Calculated properties

monoclinic P₂W (No. 12), applied [100]–[010] shear of +1.8% by HSE06 -> D(E) averaged from about 0.2 eV below to about 0.2 eV above EF 0.185 states/eV per atom
InScN2 (I-42d) by PBEsol on HSE06 bands with spin–orbit coupling -> electron mobility (directional average, 300 K) 335.3 cm²/(V s), basal-plane electron mobility at 300 K 329.8 cm²/(V s), μe along c at 300 K 346.2 cm²/(V s), directionally averaged hole mobility at 300 K 12.69 cm²/(V s), hole mobility perpendicular to the c axis at 300 K 13.25 cm²/(V s), c-axis μp at 300 K 11.58 cm²/(V s)
cubic AlIr₂Ti (No. 225) by SOGGA -> volume 14.0 Å^3/atom
M-YTaO4 (C2/c), +2% uniaxial strain along [100] by r2SCAN+SOC -> volume 12.3 Å^3/atom [experiment: unstrained YTaO4 (P2/c): volume 12.22 Å³/atom (diffraction)]
Cs6OTe2 (P-3m1) by PBEsol (remark: doubtful: two programs disagree under PBEsol) -> lowest q = 0 optical phonon frequency ν_opt (minus sign if imaginary) 18.83 cm⁻¹
PtFe2Ni (R-3m) by MACE-MPA-0 (machine-learned potential) -> G_Hill 69.95 GPa, E_VRH 187.1 GPa, elastic constant C11 318.5 GPa, elastic constant C12 144.9 GPa, elastic constant C13 120.4 GPa, elastic constant C33 317.1 GPa
alpha-ZnP2 (P43212), -2.25% uniaxial strain along [001], other dimensions held by HSE06 -> calculated direct gap Eg,dir 2.139 eV [experiment: unstrained ZnP2 (P41212): smallest direct gap 2.46 eV (optical spectra)]
rhombohedral MgPbSSe (No. 160) by PBEsol -> ΔHf -0.91 eV/atom
Sr4PoS3 (Pm-3m) by r2SCAN -> volume 31.0 Å^3/atom
hexagonal GeMn₃ (No. 194), -0.75% uniaxial deformation along [0001] by PBEsol+DMFT -> maximum dynamically screened moment of a d shell in the paramagnetic state 3.055 μ_B, largest unscreened (instantaneous) d-shell local moment 3.349 μ_B
K5H4Cl (Immm) by r2SCAN -> D_calc 1.563 g cm⁻³, average nearest-neighbor distance 2.843 Å, lattice parameter a 4.090 Å, b-axis lattice constant 5.934 Å, unit-cell edge length c 20.57 Å, K-site bond length averaged over the 6 nearest neighbours 2.925 Å
tetragonal Al₂CaGa₄ (No. 139) by PET-MAD-S 1.6 (machine-learned potential) -> elastic constant C11 41.25 GPa, elastic constant C12 65.52 GPa, elastic constant C13 43.86 GPa, elastic constant C33 86.39 GPa, elastic constant C44 -42.03 GPa